First-principles data

Task: estimate the PET-OMat-S (machine-learned potential) result for Na2AgBi3ZrS8 in C2/m.
Answer: volume 25 Å³ per atom

Task: estimate the PET-OMAD-S (machine-learned potential) result for La4IrSeS2 in P2/m (+2.4% uniaxial strain along [001]).
Answer: volume 26 Å³ per atom

Q: What does Stillinger-Weber (force field) give for ordered Cd0.5Hg0.5S0.75Se0.25 in Pm, monoclinic ((010) plane strained biaxially by -0.75%)?
A: The volume is 25 Å³ per atom.

Q: What does DFT (r2SCAN) give for manganese cobalt lead silicide (Mn4Co8Pb3Si) in R-3m, rhombohedral?
A: The volume is 13 Å³ per atom.

Q: What does DFT (r2SCAN) give for ScGa intermetallic in Pnma, orthorhombic?
A: The volume is 20 Å³ per atom.
Measurements on ScGa (Cmcm) find a volume of 19.98 Å³/atom (diffraction).

Q: What does DFT (r2SCAN) give for Hf2Co6B in Fm-3m?
A: The volume is 12 Å³ per atom.

Task: estimate the SevenNet-0 (machine-learned potential) result for Pb5Si8C in R3m, rhombohedral.
Answer: volume 23 Å³ per atom

Task: estimate the DFT (LDA) result for C4H2N4S4 in C2/c, monoclinic (at 4.5 GPa).
Answer: volume 11 Å³ per atom
When C4H2N4S4 (C2/c) at ambient pressure is measured, the volume is 15.05 Å³/atom (291 K, diffraction).